DFT (r2SCAN) gives CaHf3Se6Cl2 (R-3m) an electronic dielectric permittivity εel (r2SCAN meta-GGA) of 7.29.

DFT (r2SCAN) predicts that Na2CuAlP2 (Ibam, orthorhombic) has an electronic dielectric permittivity εel (r2SCAN meta-GGA) of 7.72.

DFT (r2SCAN) gives Cs2TiF6 (Fm-3m, cubic) an electronic dielectric permittivity εel (r2SCAN meta-GGA) of 2.08.

DFT (r2SCAN) gives Cs2KAg3P2 (R-3m, rhombohedral) an electronic dielectric permittivity εel (r2SCAN meta-GGA) of 6.21.

DFT (r2SCAN) gives Cs2LiAlF6 (Fm-3m, cubic) an electronic dielectric permittivity εel (r2SCAN meta-GGA) of 2.28.

DFT (r2SCAN) predicts that BaThO3 (Pm-3m, cubic) has an electronic dielectric permittivity εel (r2SCAN meta-GGA) of 3.97.

DFT (r2SCAN) predicts that Ba2LaBiO6 (R-3, rhombohedral) has an electronic dielectric permittivity εel (r2SCAN meta-GGA) of 4.44.

DFT (r2SCAN) gives Ba3BiO3Br3 (R3m, rhombohedral) an electronic dielectric permittivity εel (r2SCAN meta-GGA) of 3.42.

DFT (r2SCAN) predicts that BaMgSiO4 (P6_3, hexagonal) has an electronic dielectric permittivity εel (r2SCAN meta-GGA) of 2.80.

DFT (r2SCAN) predicts that K2P3 (Fmmm) has an electronic dielectric permittivity εel (r2SCAN meta-GGA) of 4.60.

DFT (r2SCAN) gives elpasolite Cs2NaBiCl6 an electronic dielectric permittivity εel (r2SCAN meta-GGA) of 2.97.

DFT (r2SCAN) predicts that NaLi2AlF6 (Pna2_1, orthorhombic) has an electronic dielectric permittivity εel (r2SCAN meta-GGA) of 1.87.

DFT (r2SCAN) predicts that BaSrI4 (P2/m) has an electronic dielectric permittivity εel (r2SCAN meta-GGA) of 3.17.

DFT (r2SCAN) gives PCl3 (P-1) an electronic dielectric permittivity εel (r2SCAN meta-GGA) of 2.77.

DFT (r2SCAN) gives Ca3PbHfO6 (R-3c, rhombohedral) an electronic dielectric permittivity εel (r2SCAN meta-GGA) of 4.51.

DFT (r2SCAN) predicts that LiSO3F (P6_3, hexagonal) has an electronic dielectric permittivity εel (r2SCAN meta-GGA) of 1.73.

DFT (r2SCAN) predicts that K3TlAc4Se8 (C2/m, monoclinic) has an electronic dielectric permittivity εel (r2SCAN meta-GGA) of 5.05.

DFT (r2SCAN) predicts that Na5LaP8O24 (P422, tetragonal) has an electronic dielectric permittivity εel (r2SCAN meta-GGA) of 2.51.

DFT (r2SCAN) predicts that PbSnO2 (P4/nmm, tetragonal) has an electronic dielectric permittivity εel (r2SCAN meta-GGA) of 6.68.

DFT (r2SCAN) gives rock-salt PbSe (Fm-3m) an electronic dielectric permittivity εel (r2SCAN meta-GGA) of 17.59. Measurements on it find an electronic permittivity of 25.2 (NaCl type, 77 K).

DFT (r2SCAN) gives PdPS (Pbcn) an electronic dielectric permittivity εel (r2SCAN meta-GGA) of 12.15.

DFT (r2SCAN) predicts that Sr2TiO4 (P2_1/c, monoclinic) has an electronic dielectric permittivity εel (r2SCAN meta-GGA) of 3.46. Experimentally, Sr2TiO4 (I4/mmm) has an electronic permittivity of 4.5 (powder, infrared reflectivity fit).

DFT (r2SCAN) gives Li2PbGeS4 (I-42m, tetragonal) an electronic dielectric permittivity εel (r2SCAN meta-GGA) of 6.71.

DFT (r2SCAN) gives Mg(BF4)2 (C2/m) an electronic dielectric permittivity εel (r2SCAN meta-GGA) of 1.82.

DFT (r2SCAN) predicts that LuP3O9 (R32, rhombohedral) has an electronic dielectric permittivity εel (r2SCAN meta-GGA) of 2.03.

DFT (r2SCAN) gives TlBa2TaO6 (Fm-3m) an electronic dielectric permittivity εel (r2SCAN meta-GGA) of 4.80.

DFT (r2SCAN) gives BeP2O6 (I-42d) an electronic dielectric permittivity εel (r2SCAN meta-GGA) of 2.37.

DFT (r2SCAN) gives Ba2SnP4 (I-42d) an electronic dielectric permittivity εel (r2SCAN meta-GGA) of 8.92.

DFT (r2SCAN) predicts that AcNbO4 (I4_1/a, tetragonal) has an electronic dielectric permittivity εel (r2SCAN meta-GGA) of 4.00.

DFT (r2SCAN) gives cubic RbMgF3 an electronic dielectric permittivity εel (r2SCAN meta-GGA) of 2.14.

DFT (r2SCAN) predicts that RbK2As7 (P-1, triclinic) has an electronic dielectric permittivity εel (r2SCAN meta-GGA) of 5.21.

DFT (r2SCAN) predicts that CsBaSF (P4/nmm, tetragonal) has an electronic dielectric permittivity εel (r2SCAN meta-GGA) of 3.29.